DFT results

GGA-PBEsol gives Ba4Se3S in #221 a birefringence (ne − no) of 0.000.
GGA-PBEsol predicts that rock salt BaTe in #225 (+0.75% strain applied along the [110] axis) has a hole effective mass (harmonic mean over directions) of 0.364 m0, a Hill-averaged shear modulus GH of 17.77 GPa, a modulus of elasticity (Hill average) of 44.95 GPa, an E(ε) − E(0) of 0.235 meV atom⁻¹ and a uniaxial stress (tension positive) of 0.262 GPa.
GGA-PBEsol gives antifluorite K2S (under 2 GPa pressure) a unit cell dimension a of 7.116 angstrom, a crystallographic density Dx of 2.033 g cm⁻³, an average nearest-neighbor distance of 3.081 angstrom, a smallest first-neighbour distance of potassium of 3.081 angstrom, a maximum distance from K to its first-shell neighbors of 3.081 angstrom and a relative change in volume ΔV/V0 of -7.791 %. Measurements on K2S (Fm-3m) at ambient pressure find a density of 1805 kg/m³ (287 K). Measurements on K2S (cF12, Fm-3m) at ambient pressure find a = 7.4 Å.
GGA-PBEsol gives TiMoN2 (titanium molybdenum nitride) in #194 a V/N of 10 Å^3/atom.
GGA-PBEsol predicts that BeTe (beryllium telluride) in #216 (under 2 GPa pressure) has a Tr(κL)/3 at 300 K of 95.27 W m-1 K-1 and a κl,avg (300 K, no isotope scattering) of 187.3 W m-1 K-1.
GLLB-SC predicts that matlockite PbFCl has a me* of 0.49 m0.
GGA-PBEsol gives Si2CSn in #42 (-1% strain applied along the [001] axis) a transverse elastic wave velocity in the polycrystal of 3.516 km/s and a ΘD (elastic) of 441.5 K.
LDA predicts that half-Heusler TiCoSb (ε_biax = -1.2% in the (001) plane) (remark: doubtful) has a me* of 2.13 m0.
GGA-PBEsol gives GeSiC2 in #160 (ε_biax = -2.4% in the (11-20) plane) a transverse elastic wave velocity in the polycrystal of 5.766 km/s and a ΘD (elastic) of 851.0 K.
GGA-PBE gives Co2P in Fm-3m (remark: without LO-TO splitting) a highest-frequency Γ mode without LO–TO splitting of 399 1/cm.
LDA gives SnSi5 in I-4m2 (remark: without LO-TO splitting) a highest-frequency Γ mode without LO–TO splitting of 487 1/cm.
GGA-PBEsol gives wurtzite ZnS an elastic stiffness coefficient c13 of 46.96 GPa, an elastic stiffness coefficient c33 of 150.7 GPa, an elastic stiffness coefficient c44 of 28.33 GPa, a Poisson's ratio from the Hill-averaged bulk and shear moduli of 0.313, a polycrystalline P-wave velocity of 5.431 km/s and a transverse elastic wave velocity in the polycrystal of 2.834 km/s. Measurements on ZnS (P63mc) find a C13 of 46 GPa (single crystal, ultrasonic), a C33 of 138 GPa (single crystal, ultrasonic), a C44 of 28 GPa (single crystal, ultrasonic) and a Poisson's ratio of 0.31 (single crystal). Measurements on ZnS (F-43m) find a longitudinal speed of sound of 5.398 km/s (295 K, Voigt-Reuss-Hill average of measured elastic constants) and a transverse speed of sound of 2.776 km/s (295 K, Voigt-Reuss-Hill average of measured elastic constants).